Relaxed structures from a DFT study of K on Ge's site in GeSi (F-43m)

They can include metastable forms and reference structures, such as a clean host or a free molecule. Learned potentials proposed many of the starting structures, and made any amorphous part.

A periodic cell (Ge26KSi27, charge +1), relaxed in r2SCAN:
54
Lattice="-8.3202 0 8.3202 0 8.3202 8.3202 -8.3202 8.3202 0" pbc="T T T"
Ge -2.745 2.79 0.137
Ge -5.429 5.437 0.058
Ge -5.624 8.247 2.674
Ge -11.049 8.33 2.845
Ge -5.476 2.749 2.851
Ge -8.209 5.435 2.861
Si -4.096 4.166 4.21
Si -6.893 6.911 4.197
Si -9.637 9.714 4.203
Ge -8.218 2.78 5.596
Ge -5.491 5.54 5.588
Ge -11.04 5.574 5.577
Ge -13.793 8.342 5.591
Ge -8.272 8.304 5.575
Ge -11.025 11.101 5.584
Si -4.147 6.991 6.945
Si -6.912 9.723 6.947
Si -6.88 4.177 6.981
Si -9.663 6.949 6.966
Si -12.408 9.722 6.975
Si -9.652 12.497 6.974
K -0.819 8.363 7.695
Ge -2.772 5.548 8.315
Ge -8.287 5.554 8.346
Ge -5.536 8.342 8.346
Ge -13.858 11.051 8.347
Ge -11.05 8.311 8.357
Ge -8.284 11.094 8.353
Si -15.295 9.626 9.627
Si -12.423 6.902 9.729
Si -6.918 6.958 9.729
Si -9.685 9.725 9.73
Si -6.858 12.422 9.743
Si -12.492 12.485 9.724
Si -9.652 4.186 9.762
Si -4.131 9.678 9.757
Si -9.845 14.927 10.056
Ge -5.537 5.569 11.106
Ge -8.291 8.35 11.117
Ge -16.591 11.048 11.073
Ge -11.115 11.081 11.092
Ge -11.035 5.559 11.155
Si -12.629 9.689 12.335
Si -9.688 7.003 12.516
Si -6.889 9.688 12.524
Si -15.255 12.506 12.474
Si -12.458 15.232 12.512
Si -9.735 12.394 12.572
Ge -11.239 8.395 13.733
Ge -13.888 11.087 13.833
Ge -16.623 13.911 13.9
Si -10.481 10.569 14.511
Si -12.351 12.366 15.177
Si -14.963 15.054 15.217

A periodic cell (Ge26KSi27, charge +1, atomic moments summing to 0.9 μB), relaxed in r2SCAN with forces of up to 0.20 eV/Å left:
54
Lattice="-8.3202 0 8.3202 0 8.3202 8.3202 -8.3202 8.3202 0" pbc="T T T"
Ge -2.755 2.786 0.128
Ge -5.436 5.459 0.053
Ge -5.602 8.279 2.691
Ge -5.487 2.748 2.845
Ge -8.202 5.472 2.84
Ge -2.726 5.554 2.829
Ge -11.044 8.347 2.839
Si -4.103 4.161 4.208
Si -6.889 6.932 4.194
Si -9.647 9.724 4.209
Ge -8.247 2.781 5.561
Ge -11.034 5.539 5.569
Ge -5.504 5.536 5.579
Ge -13.793 8.331 5.589
Ge -8.281 8.307 5.573
Ge -11.029 11.109 5.594
Si -6.912 9.719 6.948
Si -6.902 4.171 6.969
Si -9.67 6.938 6.959
Si -4.152 6.971 6.952
Si -12.416 9.718 6.967
Si -9.649 12.502 6.978
K -0.793 8.35 7.721
Ge -8.291 5.552 8.344
Ge -11.055 8.308 8.349
Ge -5.541 8.33 8.343
Ge -13.867 11.049 8.329
Ge -11.102 13.851 8.334
Ge -8.281 11.094 8.354
Si -12.428 6.914 9.73
Si -6.914 6.946 9.731
Si -15.288 9.652 9.652
Si -9.68 9.715 9.723
Si -6.855 12.431 9.739
Si -12.508 12.463 9.714
Si -9.655 4.186 9.758
Si -4.145 9.672 9.752
Si -9.87 14.958 10.047
Ge -8.295 8.334 11.112
Ge -16.596 11.063 11.094
Ge -11.092 11.091 11.085
Ge -13.848 13.88 11.107
Si -12.595 9.716 12.354
Si -9.677 6.979 12.516
Si -6.893 9.672 12.516
Si -9.683 12.441 12.504
Si -15.246 12.499 12.478
Si -12.441 15.226 12.51
Ge -11.237 8.359 13.733
Ge -13.873 11.09 13.849
Ge -16.596 13.899 13.905
Si -10.44 10.487 14.569
Si -12.399 12.405 15.229
Si -14.993 15.1 15.222

A periodic cell (Ge26KSi27, atomic moments summing to 0.5 μB), relaxed in r2SCAN with forces of up to 0.16 eV/Å left:
54
Lattice="-8.3202 0 8.3202 0 8.3202 8.3202 -8.3202 8.3202 0" pbc="T T T"
K -8.013 8.487 1.207
Si -4.186 4.159 4.057
Si -6.943 6.975 4.099
Si -9.683 9.678 4.059
Ge -2.792 2.74 5.406
Ge -5.571 5.543 5.448
Ge -8.323 8.331 5.51
Ge -0.091 5.591 5.603
Ge -2.678 8.262 5.633
Si -6.977 4.178 6.828
Si -12.481 9.659 6.789
Si -9.713 6.946 6.893
Si -4.191 6.885 6.9
Si -6.929 9.716 6.896
Si -9.784 12.422 6.883
Ge -5.621 2.689 8.082
Ge -2.998 5.31 8.266
Ge -8.324 5.545 8.27
Ge -11.109 8.342 8.261
Ge -5.561 8.293 8.271
Ge -8.343 11.09 8.266
Si -4.149 9.696 9.614
Si -6.959 12.512 9.622
Si -9.705 4.157 9.652
Si -6.953 6.933 9.669
Si -12.504 6.974 9.654
Si -9.713 9.71 9.662
Si -10.078 14.852 9.756
Si -12.741 12.225 9.861
Si -14.443 10.529 10.362
Ge -11.12 5.55 11.009
Ge -8.347 8.305 11.044
Ge -2.812 8.283 11.028
Ge -5.553 11.103 10.966
Ge -5.617 5.565 11.112
Ge -11.056 11.055 11.117
Ge -8.339 13.832 11.073
Ge -8.294 2.92 11.155
Ge -13.699 8.374 11.195
Si -9.739 6.913 12.427
Si -6.937 9.733 12.366
Si -9.705 12.477 12.487
Si -12.504 15.236 12.455
Si -12.34 9.694 12.622
Si -15.278 12.566 12.595
Ge -5.618 8.311 13.77
Ge -8.335 11.029 13.815
Ge -11.106 13.869 13.848
Ge -13.837 11.115 13.876
Si -15.421 15.414 15.207
Si -9.465 9.507 15.297
Si -12.457 12.496 15.281
Ge -10.994 11.004 16.56
Ge -13.953 13.969 16.557

A periodic cell (Ge26KSi27, charge +1), relaxed in r2SCAN with forces of up to 0.16 eV/Å left:
54
Lattice="-8.3202 0 8.3202 0 8.3202 8.3202 -8.3202 8.3202 0" pbc="T T T"
Ge -5.357 5.35 0.044
Ge -2.712 2.719 0.192
Ge -8.214 5.555 2.748
Ge -5.614 8.235 2.696
Ge -8.326 11.064 2.825
Ge -5.524 2.754 2.879
Ge -2.751 5.544 2.856
Ge -11.06 8.355 2.859
Si -4.14 4.165 4.239
Si -6.906 6.918 4.213
Si -9.705 9.736 4.266
Ge -8.324 2.901 5.481
Ge -11.038 5.583 5.525
Ge -5.582 11.068 5.513
Ge -5.517 5.553 5.615
Ge -13.837 8.304 5.58
Ge -8.297 8.315 5.586
Ge -11.099 11.109 5.649
Ge -8.326 13.854 5.552
Si -6.948 4.179 6.966
Si -9.694 6.949 6.959
Si -4.154 6.999 6.96
Si -12.491 9.692 7.002
Si -6.935 9.726 6.96
Si -9.687 12.506 6.995
Ge -5.641 2.707 8.343
Ge -2.725 5.635 8.341
Ge -8.329 5.558 8.353
Ge -11.085 8.303 8.355
Ge -5.547 8.355 8.357
Ge -8.307 11.099 8.358
Si -12.442 6.884 9.723
Si -6.946 6.964 9.72
Si -15.378 9.605 9.75
Si -9.717 9.724 9.723
Si -6.866 12.428 9.735
Si -12.525 12.501 9.689
Si -9.677 4.187 9.784
Si -4.169 9.687 9.8
Si -9.67 15.261 9.868
Ge -5.56 5.572 11.089
Ge -8.326 8.345 11.109
Ge -11.13 11.115 11.063
Si -12.614 9.704 12.339
Si -9.712 12.54 12.396
Si -9.705 6.99 12.516
Si -6.955 9.692 12.541
Si -15.252 12.498 12.476
Si -12.475 15.24 12.487
Ge -11.248 8.385 13.752
Si -10.52 10.555 14.54
Si -12.246 12.264 15.101
Si -14.883 14.863 15.15
K -8.685 8.502 15.579

A periodic cell (Ge26KSi27, charge +1), relaxed in r2SCAN with forces of up to 0.14 eV/Å left:
54
Lattice="-8.3202 0 8.3202 0 8.3202 8.3202 -8.3202 8.3202 0" pbc="T T T"
Ge -5.766 5.673 0.463
Ge -2.655 0.064 2.686
Ge -0.053 2.686 2.664
Ge -5.688 8.264 2.714
Ge -5.446 2.689 2.89
Ge -2.706 5.513 2.854
Si -4.093 4.14 4.242
Si -6.911 6.845 4.212
Si -9.684 9.714 4.198
Ge -11.074 5.6 5.501
Ge -13.686 8.193 5.545
Ge -8.293 8.289 5.545
Ge -8.269 13.728 5.475
Ge -8.124 2.764 5.622
Ge -5.44 5.563 5.613
Ge -11.058 11.059 5.632
Si -9.678 6.92 6.933
Si -4.061 7.001 6.947
Si -6.891 9.694 6.895
Si -6.833 4.189 6.996
Si -12.455 9.657 6.999
Si -9.645 12.466 6.973
Ge -8.293 5.548 8.322
Ge -11.057 8.262 8.348
Ge -5.503 8.341 8.306
Ge -8.264 11.046 8.319
Ge -10.962 13.943 8.334
Ge -13.914 10.977 8.366
Si -15.457 9.509 9.609
Si -12.448 12.48 9.643
Si -9.734 4.179 9.664
Si -6.888 6.943 9.682
Si -9.664 9.672 9.7
Si -4.117 9.752 9.658
Si -12.404 6.935 9.828
Si -6.967 12.313 9.893
Si -9.505 15.217 9.858
Ge -11.113 11.045 11.008
Ge -13.826 13.846 11.035
Ge -8.258 8.309 11.097
Ge -8.334 13.709 11.246
Si -12.583 9.666 12.307
Si -15.282 12.398 12.304
Si -12.362 15.261 12.322
Si -9.637 6.954 12.504
Si -6.851 9.594 12.565
Si -9.857 12.236 12.679
Ge -11.163 8.394 13.721
Ge -13.901 11.051 13.736
Si -10.417 10.576 14.478
Si -14.549 14.467 14.904
Si -12.763 12.736 15.017
K -8.504 8.176 15.448
Ge -11.353 11.398 16.569

A periodic cell (Ge26KSi27, atomic moments summing to 0.4 μB), relaxed in r2SCAN with forces of up to 0.16 eV/Å left:
54
Lattice="-8.3202 0 8.3202 0 8.3202 8.3202 -8.3202 8.3202 0" pbc="T T T"
Ge -2.848 0.176 2.849
Ge -5.563 2.884 2.792
Ge -8.34 5.529 2.914
Si -6.952 7.052 4.147
Si -4.172 4.278 4.183
Si -9.703 9.804 4.212
Ge -5.512 0.182 5.52
Ge -2.781 2.885 5.574
Ge -11.084 5.552 5.592
Ge -5.547 5.68 5.552
Ge -8.347 8.373 5.574
Ge -8.314 2.787 5.665
Si -6.918 4.274 6.928
Si -6.946 9.764 6.948
Si -9.721 6.984 6.957
Si -4.142 7.053 6.959
Si -12.464 9.812 6.979
Si -9.698 12.565 6.975
Ge -5.662 2.778 8.323
Ge -13.757 5.524 8.338
Ge -8.334 5.599 8.343
Ge -11.103 8.375 8.332
Ge -8.335 11.139 8.34
K -8.336 15.347 8.322
Ge -11.01 2.782 8.365
Ge -2.908 5.531 8.351
Ge -5.57 8.376 8.351
Si -15.586 9.677 9.418
Si -6.948 6.985 9.728
Si -12.53 7.052 9.727
Si -9.725 9.765 9.731
Si -4.207 9.809 9.705
Si -12.569 12.421 9.731
Si -6.968 12.56 9.708
Si -9.749 4.272 9.758
Si -10.277 14.882 10.292
Ge -8.36 2.777 11.019
Ge -14.02 8.496 10.978
Ge -5.588 5.548 11.09
Ge -11.122 5.68 11.131
Ge -8.323 8.377 11.108
Ge -11.131 11.099 11.139
Si -15.266 12.416 12.424
Si -9.714 7.052 12.536
Si -12.491 9.662 12.502
Si -6.969 9.811 12.473
Si -12.502 15.222 12.505
Si -9.723 12.427 12.572
Ge -8.318 5.527 13.763
Ge -13.856 11.098 13.864
Ge -10.968 8.492 14.029
Si -14.686 14.865 14.703
Si -12.419 12.421 15.273
Si -9.405 9.686 15.588

A periodic cell (Ge26KSi27, atomic moments summing to 0.5 μB), relaxed in r2SCAN with forces of up to 0.11 eV/Å left:
54
Lattice="-8.3202 0 8.3202 0 8.3202 8.3202 -8.3202 8.3202 0" pbc="T T T"
Ge -2.71 0.299 2.706
Ge -5.549 2.905 2.754
Ge -8.378 5.477 2.944
Si -4.145 4.286 4.145
Si -6.955 7.018 4.121
Si -9.65 9.86 4.184
Ge -5.286 0.022 5.295
Ge -2.752 2.909 5.549
Ge -5.529 5.665 5.529
Ge -8.331 8.373 5.536
Ge -8.218 2.69 5.646
Ge -11.034 5.482 5.589
Si -6.889 4.24 6.894
Si -9.699 6.971 6.922
Si -12.428 9.744 6.863
Si -6.935 9.757 6.933
Si -4.12 7.019 6.954
Si -9.684 12.579 6.977
Ge -5.642 2.683 8.218
Ge -11.01 2.838 8.311
Ge -13.825 5.59 8.287
Ge -8.302 5.588 8.304
Ge -11.086 8.361 8.298
Ge -5.541 8.371 8.326
Ge -8.327 11.13 8.329
Ge -2.948 5.47 8.379
K -8.547 15.347 8.519
Si -15.577 9.697 9.403
Si -4.19 9.855 9.648
Si -9.73 4.287 9.728
Si -12.523 7.04 9.694
Si -6.919 6.969 9.702
Si -9.707 9.736 9.714
Si -12.605 12.305 9.681
Si -6.976 12.578 9.688
Si -10.489 14.73 10.492
Ge -8.31 2.84 11.005
Ge -5.582 5.481 11.033
Ge -14.018 8.458 10.958
Ge -11.098 5.7 11.099
Ge -8.291 8.361 11.092
Ge -11.123 11.052 11.131
Si -12.221 15.043 12.223
Si -6.859 9.743 12.44
Si -9.69 7.039 12.526
Si -12.496 9.642 12.497
Si -15.257 12.466 12.463
Si -9.674 12.313 12.608
Ge -8.278 5.591 13.825
Ge -13.851 11.097 13.849
Ge -10.957 8.457 14.019
Si -14.883 15.227 14.892
Si -12.469 12.467 15.26
Si -9.405 9.702 15.577

A periodic cell (Ge26KSi27, charge -3), relaxed in r2SCAN with forces of up to 0.18 eV/Å left:
54
Lattice="-8.3202 0 8.3202 0 8.3202 8.3202 -8.3202 8.3202 0" pbc="T T T"
Ge -2.7 0.072 2.706
Ge -5.499 2.859 2.709
Si -4.124 4.27 4.115
Si -6.944 6.997 4.074
Si -9.654 9.795 4.09
Ge -5.376 0.02 5.389
Ge -2.72 2.857 5.491
Ge -5.516 5.656 5.51
Ge -8.322 8.359 5.505
Ge -8.253 2.718 5.618
Ge -11.091 5.519 5.575
Si -6.873 4.231 6.889
Si -9.702 6.969 6.912
Si -4.077 7.002 6.928
Si -6.912 9.742 6.912
Si -12.451 9.785 6.856
Si -9.653 12.564 6.891
Ge -10.983 2.784 8.235
Ge -5.589 2.737 8.287
Ge -8.295 5.58 8.299
Ge -11.099 8.373 8.281
Ge -5.505 8.355 8.318
Ge -8.309 11.133 8.303
Ge -11.186 13.745 8.298
K -8.773 15.545 8.836
Si -15.529 9.648 9.331
Si -9.716 4.23 9.705
Si -12.537 7.029 9.675
Si -6.908 6.967 9.705
Si -9.695 9.733 9.698
Si -4.091 9.79 9.652
Si -12.543 12.392 9.717
Si -6.914 12.569 9.658
Si -10.611 14.351 10.585
Ge -14 8.489 10.939
Ge -8.252 2.8 10.989
Ge -11.075 5.69 11.058
Ge -8.277 8.371 11.1
Ge -11.12 11.034 11.135
Ge -13.88 13.847 11.097
Ge -8.329 13.729 11.215
Si -12.344 15.217 12.356
Si -9.686 7.024 12.519
Si -12.501 9.62 12.502
Si -6.845 9.779 12.451
Si -15.292 12.504 12.47
Si -9.7 12.357 12.59
Ge -13.842 11.125 13.837
Ge -8.219 5.669 13.878
Ge -10.936 8.49 13.992
Si -15.195 15.594 15.152
Si -12.484 12.502 15.297
Si -9.302 9.61 15.539
Ge -13.91 14.004 16.528

A periodic cell (Ge63KSi64, charge +1), relaxed in r2SCAN:
128
Lattice="-11.0936 0 11.0936 0 11.0936 11.0936 -11.0936 11.0936 0" pbc="T T T"
Ge -2.8 2.783 0.064
Ge -8.254 8.256 0.063
Ge -8.356 11.086 2.731
Ge -2.801 0.021 2.812
Ge -2.776 5.532 2.768
Ge -11.019 8.252 2.832
Ge -5.533 8.283 2.765
Si -4.16 4.145 4.151
Si -6.93 6.914 4.154
Si -9.682 9.708 4.182
Si -12.461 12.483 4.165
Ge -5.546 5.526 5.541
Ge -0.023 5.525 5.522
Ge -8.32 8.283 5.549
Ge -2.78 8.313 5.542
Ge -11.098 11.075 5.548
Ge -5.622 11.057 5.462
Ge -13.869 13.857 5.541
Ge -8.339 13.851 5.521
Si -6.937 4.144 6.926
Si -9.721 6.905 6.917
Si -4.162 6.925 6.925
Si -12.483 9.689 6.93
Si -6.947 9.692 6.916
Si -15.251 12.467 6.927
Si -9.714 12.472 6.925
Si -12.486 15.243 6.929
Ge -8.28 0.023 8.293
Ge -11.048 2.788 8.288
Ge -5.543 2.764 8.308
Ge -8.325 5.528 8.307
Ge -2.778 5.539 8.311
Ge -11.096 8.294 8.306
Ge -5.552 8.307 8.304
Ge -0.019 8.319 8.299
Ge -13.871 11.073 8.311
Ge -8.333 11.072 8.305
Ge -11.102 13.852 8.311
Ge -5.582 13.853 8.287
Ge -8.342 16.635 8.304
Si -9.698 4.15 9.711
Si -12.492 6.923 9.69
Si -6.946 6.926 9.687
Si -15.252 9.691 9.7
Si -9.72 9.691 9.69
Si -4.187 9.726 9.682
Si -18.013 12.486 9.716
Si -12.488 12.466 9.695
Si -6.959 12.475 9.683
Si -15.253 15.243 9.695
Si -9.714 15.239 9.693
Si -12.474 18.011 9.704
K -0.756 11.122 10.424
Ge -11.105 5.533 11.075
Ge -5.572 5.52 11.063
Ge -13.875 8.296 11.085
Ge -8.336 8.3 11.074
Ge -2.807 8.299 11.062
Ge -16.635 11.077 11.084
Ge -11.104 11.075 11.077
Ge -5.579 11.087 11.077
Ge -19.453 13.814 11.105
Ge -13.871 13.853 11.08
Ge -8.331 13.853 11.083
Ge -11.096 16.619 11.086
Ge -5.548 16.606 11.066
Si -20.853 12.363 12.409
Si -12.466 4.154 12.489
Si -15.261 6.901 12.456
Si -9.72 6.919 12.464
Si -17.998 9.705 12.5
Si -12.49 9.693 12.462
Si -6.958 9.694 12.46
Si -15.256 12.472 12.468
Si -9.72 12.467 12.46
Si -4.192 12.456 12.476
Si -18.049 15.231 12.462
Si -12.489 15.239 12.468
Si -6.931 15.234 12.461
Si -15.297 17.997 12.471
Si -9.692 17.966 12.484
Si -12.7 20.501 12.794
Ge -8.338 5.525 13.846
Ge -11.107 8.304 13.848
Ge -5.573 8.309 13.846
Ge -13.876 11.074 13.849
Ge -8.336 11.081 13.848
Ge -22.164 13.81 13.817
Ge -16.661 13.85 13.843
Ge -11.098 13.852 13.849
Ge -13.878 16.632 13.843
Ge -5.557 13.85 13.868
Ge -8.301 16.594 13.874
Si -12.492 6.931 15.242
Si -15.261 9.69 15.234
Si -9.724 9.697 15.228
Si -18.071 12.465 15.205
Si -12.497 12.475 15.224
Si -6.952 12.466 15.236
Si -20.816 15.232 15.229
Si -15.275 15.248 15.225
Si -9.714 15.234 15.243
Si -18.046 18.008 15.236
Si -12.498 17.988 15.264
Si -15.286 20.762 15.26
Ge -8.341 8.312 16.616
Ge -11.104 11.091 16.61
Ge -5.556 11.098 16.631
Ge -13.891 13.855 16.603
Ge -8.321 13.851 16.631
Ge -16.651 16.636 16.625
Ge -11.103 16.612 16.623
Ge -13.87 19.402 16.633
Si -15.374 12.481 17.9
Si -12.496 9.731 18.005
Si -9.711 12.46 18.001
Si -12.5 15.229 18.011
Si -18.053 15.251 18.001
Si -20.812 18.007 17.99
Si -15.261 18.017 18.017
Si -18.022 20.766 17.996
Ge -14.009 11.118 19.271
Ge -13.87 16.629 19.396
Ge -16.644 19.404 19.408
Si -13.259 13.282 20.036
Si -20.519 20.56 20.632
Si -15.243 15.209 20.759
Si -18.009 17.985 20.775

A periodic cell (Ge63KSi64, atomic moments summing to 0.5 μB), relaxed in r2SCAN with forces of up to 0.15 eV/Å left:
128
Lattice="-11.0936 0 11.0936 0 11.0936 11.0936 -11.0936 11.0936 0" pbc="T T T"
Ge -5.525 5.509 0.019
Ge -8.259 8.262 0.021
Ge -2.75 0.189 2.751
Ge -5.56 2.787 2.789
Ge -8.331 5.558 2.782
Ge -5.567 8.339 2.774
Ge -11.129 8.233 2.904
Si -9.72 9.731 4.147
Si -4.163 4.179 4.165
Si -6.941 6.949 4.164
Si -12.44 12.549 4.189
Ge -8.293 2.763 5.54
Ge -0.015 5.51 5.527
Ge -8.333 8.334 5.54
Ge -8.331 13.856 5.538
Ge -2.786 2.787 5.562
Ge -5.55 5.559 5.553
Ge -13.85 8.28 5.57
Ge -2.772 8.339 5.567
Ge -11.104 11.092 5.553
Ge -5.554 11.099 5.554
Si -6.933 4.17 6.935
Si -9.712 6.936 6.926
Si -4.162 6.949 6.944
Si -12.487 9.703 6.941
Si -6.937 9.71 6.937
Si -15.264 12.452 6.907
Si -9.713 12.48 6.938
Si -12.491 15.259 6.949
Ge -8.249 0.112 8.251
Ge -5.536 2.766 8.296
Ge -13.864 5.548 8.325
Ge -8.312 5.572 8.313
Ge -2.78 5.559 8.335
Ge -11.095 8.316 8.321
Ge -5.538 8.334 8.334
Ge -0.016 8.266 8.261
Ge -13.876 11.09 8.319
Ge -8.325 11.091 8.325
Ge -11.107 13.858 8.325
Ge -5.535 13.856 8.332
Ge -8.325 16.606 8.328
Ge -11.098 2.76 8.374
Si -9.695 4.188 9.692
Si -12.483 6.939 9.713
Si -6.925 6.937 9.713
Si -15.26 9.707 9.71
Si -9.709 9.702 9.71
Si -4.145 9.733 9.72
Si -18.007 12.519 9.731
Si -12.488 12.471 9.712
Si -6.936 12.479 9.712
Si -15.254 15.236 9.699
Si -9.716 15.235 9.717
Si -12.485 18.029 9.744
Ge -13.83 2.796 11.08
Ge -8.372 2.763 11.094
Ge -11.093 5.552 11.094
Ge -2.901 8.234 11.129
Ge -13.872 8.324 11.098
Ge -8.32 8.316 11.097
Ge -16.646 11.091 11.097
Ge -11.095 11.086 11.098
Ge -5.553 11.091 11.104
Ge -13.874 13.855 11.098
Ge -8.325 13.855 11.107
Ge -16.701 16.554 11.077
Ge -11.104 16.618 11.106
K -11.251 20.985 11.26
Si -20.984 12.482 12.312
Si -4.19 12.548 12.44
Si -12.498 4.2 12.497
Si -9.713 6.939 12.484
Si -15.27 6.95 12.484
Si -18.055 9.743 12.491
Si -12.485 9.709 12.488
Si -6.939 9.703 12.488
Si -15.265 12.479 12.489
Si -9.71 12.469 12.492
Si -18.076 15.211 12.487
Si -12.493 15.236 12.496
Si -6.949 15.256 12.492
Si -15.345 17.909 12.483
Si -9.742 18.026 12.489
Si -13.257 20.188 13.259
Ge -11.081 2.798 13.833
Ge -19.524 11.157 13.778
Ge -13.88 5.58 13.881
Ge -8.324 5.551 13.866
Ge -11.095 8.325 13.876
Ge -13.873 11.093 13.874
Ge -8.316 11.088 13.881
Ge -16.672 13.844 13.877
Ge -11.095 13.854 13.877
Ge -13.89 16.596 13.891
Ge -16.661 19.374 13.852
Si -15.132 20.725 15.133
Si -18.072 12.448 15.235
Si -20.797 15.251 15.236
Si -12.482 6.95 15.271
Si -15.262 9.713 15.263
Si -9.709 9.708 15.265
Si -12.491 12.481 15.266
Si -6.904 12.45 15.268
Si -15.276 15.217 15.277
Si -9.695 15.235 15.258
Si -12.482 17.907 15.347
Si -18.041 18.026 15.269
Ge -11.098 11.092 16.647
Ge -16.583 22.102 16.588
Ge -13.878 13.844 16.675
Ge -16.651 16.631 16.653
Ge -11.076 16.554 16.702
Ge -19.434 19.398 16.654
Si -9.732 12.517 18.009
Si -18.029 15.228 18.03
Si -20.804 17.963 18.002
Si -15.266 18.026 18.043
Si -18.006 20.777 18.009
Si -12.49 9.743 18.056
Si -15.234 12.445 18.073
Si -12.484 15.211 18.076
Ge -16.651 19.397 19.436
Ge -13.775 11.158 19.526
Si -20.317 20.434 20.322
Si -15.235 15.249 20.801
Si -17.999 17.962 20.807
Si -12.305 12.476 20.994

A periodic cell (Ge63KSi64, charge +1), relaxed in r2SCAN:
128
Lattice="-11.0936 0 11.0936 0 11.0936 11.0936 -11.0936 11.0936 0" pbc="T T T"
Ge -2.8 2.788 0.058
Ge -8.257 8.251 0.055
Ge -8.352 11.082 2.735
Ge -2.807 0.014 2.812
Ge -2.776 5.53 2.76
Ge -11.032 8.253 2.828
Ge -5.534 8.286 2.764
Si -4.158 4.146 4.15
Si -6.932 6.915 4.153
Si -9.683 9.698 4.176
Si -12.47 12.483 4.157
Ge -2.776 2.766 5.541
Ge -5.549 5.529 5.538
Ge -0.021 5.527 5.52
Ge -2.783 8.31 5.541
Ge -11.103 11.075 5.536
Ge -5.626 11.057 5.465
Ge -8.34 13.85 5.522
Ge -8.321 8.286 5.552
Si -6.937 4.147 6.929
Si -9.723 6.905 6.921
Si -4.164 6.92 6.925
Si -12.485 9.688 6.923
Si -6.946 9.688 6.921
Si -15.255 12.47 6.926
Si -9.716 12.463 6.917
Si -12.485 15.243 6.929
Ge -2.916 11.097 8.185
Ge -8.284 0.026 8.288
Ge -11.04 2.795 8.29
Ge -5.545 2.766 8.309
Ge -8.329 5.532 8.31
Ge -2.778 5.542 8.313
Ge -11.1 8.301 8.305
Ge -5.552 8.307 8.307
Ge -0.018 8.304 8.302
Ge -13.873 11.077 8.305
Ge -8.335 11.075 8.303
Ge -11.102 13.849 8.306
Ge -5.581 13.853 8.29
Ge -8.342 16.632 8.304
Si -9.693 4.152 9.724
Si -12.489 6.924 9.691
Si -6.947 6.924 9.691
Si -15.255 9.688 9.694
Si -9.72 9.692 9.69
Si -4.183 9.71 9.699
Si -18.019 12.488 9.714
Si -12.489 12.464 9.692
Si -6.957 12.467 9.683
Si -15.256 15.244 9.699
Si -9.715 15.233 9.69
Si -12.48 18.009 9.711
K -0.712 11.102 10.413
Ge -11.104 5.54 11.075
Ge -5.577 5.523 11.069
Ge -13.874 8.302 11.081
Ge -8.337 8.307 11.076
Ge -2.799 8.295 11.085
Ge -16.641 11.075 11.077
Ge -11.104 11.081 11.078
Ge -5.579 11.085 11.076
Ge -19.453 13.813 11.116
Ge -13.875 13.851 11.079
Ge -8.329 13.854 11.081
Ge -11.099 16.613 11.084
Ge -5.555 16.616 11.072
Si -20.852 12.369 12.42
Si -12.455 4.152 12.486
Si -15.256 6.903 12.457
Si -9.719 6.919 12.466
Si -18.002 9.7 12.497
Si -12.49 9.693 12.462
Si -6.957 9.693 12.464
Si -4.192 12.447 12.471
Si -15.263 12.465 12.465
Si -9.72 12.468 12.463
Si -18.048 15.232 12.464
Si -12.493 15.234 12.469
Si -6.936 15.23 12.464
Si -15.295 17.999 12.468
Si -9.705 17.971 12.476
Si -12.679 20.537 12.777
Ge -8.337 5.528 13.849
Ge -11.107 8.307 13.848
Ge -5.566 8.316 13.849
Ge -13.879 11.076 13.847
Ge -22.161 13.812 13.821
Ge -16.66 13.852 13.841
Ge -13.881 16.634 13.84
Ge -8.333 11.089 13.851
Ge -11.101 13.855 13.853
Ge -5.552 13.856 13.863
Ge -8.311 16.607 13.87
Si -12.492 6.926 15.239
Si -15.261 9.689 15.236
Si -9.721 9.696 15.229
Si -18.069 12.47 15.205
Si -12.5 12.47 15.225
Si -6.945 12.466 15.242
Si -20.814 15.233 15.233
Si -15.272 15.246 15.223
Si -9.719 15.233 15.246
Si -18.04 18.01 15.237
Si -12.498 17.99 15.255
Si -15.287 20.777 15.262
Ge -8.337 8.317 16.618
Ge -11.11 11.087 16.606
Ge -5.557 11.094 16.633
Ge -13.892 13.856 16.604
Ge -8.322 13.859 16.632
Ge -16.652 16.63 16.624
Ge -11.108 16.622 16.626
Ge -13.873 19.404 16.624
Si -15.371 12.478 17.906
Si -12.49 9.72 18.005
Si -9.719 12.454 17.992
Si -18.052 15.245 18.003
Si -12.506 15.234 18.01
Si -20.807 18.006 17.991
Si -15.264 18.019 18.009
Si -18.021 20.777 17.995
Ge -13.877 16.64 19.397
Ge -16.65 19.404 19.401
Si -13.21 13.231 20.073
Si -20.508 20.554 20.611
Si -15.258 15.226 20.765
Si -18.014 17.986 20.771
